crystal, symmetry, system, theory, remark, result, measured
ordered KTa0.5Nb0.5O3, "R3m, rhombohedral", -, HSE06, doubtful: it includes the strain energy of another functional's geometry, excess enthalpy over a mechanical mixture of R3m KNbO3 and R3m KTaO3 3.489 meV atom⁻¹, -
ordered In0.4Ga0.6Sb, "Imm2, orthorhombic", -, MACE-MPA-0 (machine-learned potential), -, volume 32.2 Å³/atom, -
MgO3Ti, "C2/m, monoclinic", -, MACE-MPA-0 (machine-learned potential), -, compression modulus 107 GPa, "MgO3Ti (R-3): bulk modulus 161 GPa (single crystal, high-pressure single-crystal X-ray diffraction)"
ordered Ge0.625Si0.375, "P3m1, trigonal", -, PBEsol, -, a-axis lattice constant 3.943 Å; unit cell dimension c 25.87 Å, -
NaPb, P4/mmm, "(110) surface, 4.8 Å film", PBE+SOC, doubtful: it includes the strain energy of another functional's geometry, surface energy 0.26 J/m2, -
O8PbRu3, "C2/m, monoclinic", "Bi_Ru (site 2 of 2), substituted fraction x = 1/6", PBEsol, -, density of states N(E) averaged over approximately E_F ± 0.4 eV 0.652 states/eV per atom, -
AlIn2Ga2P5, I-4m2, -, r²SCAN+rVV10, -, volume 22.2 Å³/atom, -
FeSe, "P4/nmm, tetragonal", "two-dimensional (2D) nanosheet, 2L", r2SCAN, doubtful, density of states N(E) averaged over approximately E_F ± 0.2 eV 0.707 states/eV per atom, -
(11-20) ordered Hg0.25Mg0.75S0.75Se0.25 surface, "P3m1, trigonal", d_slab = 4.1 Å, PBE, -, ionisation energy 6.11 eV, -
L12 ScIn3, Pm-3m, "(111) surface, 10.3 Å film", PBEsol, -, work function φ 4.16 eV, -
(100) CdMg5O6 surface, "C2/m, monoclinic", d_slab = 4.6 Å, PBE, -, ionisation energy 3.80 eV, -
CdSeSnTe, "R3m, rhombohedral", "Se_i^{×}, supercell of 28 atoms", PBE, -, density of states N(E) averaged over approximately E_F ± 0.4 eV 0.148 states/eV per atom, -